## rhombohedral perovskite LaGaO<sub>3</sub>, Na incorporated on the La sublattice, 1 out of 6
r2SCAN meta-GGA results
a: 5.523 Å
length of lattice vector c: 13.31 Å
avg. dopant–NN distance (3 neighbors): 2.505 Å
volume change per atom: -0.600 %

## Pt2Si3 (P63/mmc), Pb substituting for Pt, 1 in 12
r2SCAN meta-GGA results
a: 3.983 Å
length of lattice vector c: 12.06 Å
avg. dopant–NN distance (8 neighbors): 2.858 Å
volume change per atom: 4.188 %

## Ge<sub>3</sub>Si<sub>5</sub> (#115)
r2SCAN meta-GGA results
a: 3.904 Å
length of lattice vector c: 11.03 Å

## MgBiO<sub>3</sub> (#146), Li incorporated on the Mg sublattice (site 1 of 2), 1 out of 8
r2SCAN meta-GGA results
a: 5.544 Å
length of lattice vector c: 14.18 Å
avg. dopant–NN distance (6 neighbors): 2.260 Å
volume change per atom: -0.206 %

## MgBeSi<sub>2</sub>P<sub>4</sub> (#82)
r2SCAN meta-GGA results
a: 5.365 Å
length of lattice vector c: 10.41 Å

## CaScAsO (#51)
r2SCAN meta-GGA results
a: 6.120 Å
lattice parameter b: 4.039 Å
length of lattice vector c: 6.675 Å

## wurtzite CdTe, Si incorporated on the Cd sublattice, 1 out of 18
r2SCAN meta-GGA results
a: 4.630 Å
length of lattice vector c: 7.621 Å
avg. dopant–NN distance (4 neighbors): 2.857 Å
volume change per atom: 0.269 %

## AgSn<sub>2</sub> (#139)
r2SCAN meta-GGA results
a: 3.228 Å
length of lattice vector c: 13.60 Å

## TaCr<sub>2</sub> (#227)
r2SCAN meta-GGA results
a: 6.894 Å
experiment: a = 6.985 Å (C15)

## rock-salt SnTe (Fm-3m)
r2SCAN meta-GGA results
a: 6.371 Å
experiment: a = 6.303 Å (rock salt, 300 K)

## Na3LaCl6 (R-3)
HSE06 hybrid DFT results
a: 7.085 Å
length of lattice vector c: 19.97 Å
crystallographic density D<sub>x</sub>: 2.413 g/cm^3
mean NN distance: 2.773 Å
closest atom–atom distance: 2.761 Å

## La<sub>3</sub>TiSb<sub>5</sub> (#193), Mg incorporated on the Ti sublattice, 1 out of 4
r2SCAN meta-GGA results
a: 9.602 Å
length of lattice vector c: 6.373 Å
avg. dopant–NN distance (8 neighbors): 3.002 Å
volume change per atom: 0.576 %

## RbBC<sub>4</sub>N<sub>4</sub> (#88), Si incorporated on the B sublattice, 1 out of 4
r2SCAN meta-GGA results
a: 7.215 Å
length of lattice vector c: 14.60 Å
avg. dopant–NN distance (4 neighbors): 1.861 Å
volume change per atom: 2.506 %

## SnSe<sub>5</sub> (#12), Pb incorporated on the Sn sublattice, 1 out of 6
r2SCAN+D3(BJ) results
a: 12.54 Å
lattice parameter b: 3.820 Å
length of lattice vector c: 6.459 Å
avg. dopant–NN distance (6 neighbors): 2.806 Å
volume change per atom: 0.220 %

## RbMgAs (P4/nmm)
HSE06 hybrid DFT results
a: 4.602 Å
length of lattice vector c: 8.161 Å
crystallographic density D<sub>x</sub>: 3.549 g/cm^3
mean NN distance: 3.001 Å
average distance d<sub>avg</sub> from As to the 4 nearest atoms: 2.725 Å

## Pb<sub>3</sub>CdS<sub>4</sub> (#44)
HSE06 hybrid DFT results
a: 4.035 Å
lattice parameter b: 8.298 Å
length of lattice vector c: 12.48 Å
crystallographic density D<sub>x</sub>: 6.850 g/cm^3
mean NN distance: 2.680 Å
closest atom–atom distance: 2.590 Å

## Ba<sub>2</sub>CaAu (#160), Rb incorporated on the Ba sublattice (12-fold site), 7.14% Rb substitution
r2SCAN meta-GGA results
a: 4.538 Å
length of lattice vector c: 32.60 Å
avg. dopant–NN distance (12 neighbors): 4.605 Å
volume change per atom: 1.143 %

## tetragonal BaWO<sub>4</sub>, Cu incorporated on the W sublattice, 12.5% Cu substitution
r2SCAN meta-GGA results
a: 5.630 Å
length of lattice vector c: 12.77 Å
avg. dopant–NN distance (4 neighbors): 1.800 Å
volume change per atom: 0.220 %

## Sb<sub>6</sub>SeTe<sub>8</sub> (#156)
r2SCAN+D3(BJ) results
a: 4.249 Å
length of lattice vector c: 30.71 Å

## Ca<sub>4</sub>LaSe<sub>5</sub>, (001) film, t<sub>film</sub> ≈ 15 Å, surface ∥ parent {100}_cubic
GGA-PBEsol results
a: 4.175 Å
mean NN distance: 2.911 Å
thickness d from the bottommost to the topmost atom: 11.94 Å

## 1T-VSe2 (P-3m1)
r2SCAN+D3(BJ) results
a: 3.402 Å
length of lattice vector c: 6.086 Å
experiment: a = 3.361, c = 6.101 Å (X-ray diffraction)

## ilmenite-type ZnTiO<sub>3</sub>, Ir incorporated on the Ti sublattice, 1 out of 8
HSE06 hybrid DFT results
a: 5.076 Å
length of lattice vector c: 13.96 Å
avg. dopant–NN distance (6 neighbors): 2.006 Å
volume change per atom: 0.634 %

## 6R-TaS<sub>2</sub>, Te incorporated on the Ta sublattice (site 2 of 2), 1 out of 8
r2SCAN+rVV10 results
a: 3.408 Å
length of lattice vector c: 36.03 Å
avg. dopant–NN distance (6 neighbors): 2.688 Å
volume change per atom: 4.078 %

## RhPt3In (Cmcm)
r2SCAN meta-GGA results
a: 3.944 Å
lattice parameter b: 20.04 Å
length of lattice vector c: 3.976 Å
crystallographic density D<sub>x</sub>: 16.97 g/cm^3
mean NN distance: 2.783 Å
closest atom–atom distance: 2.778 Å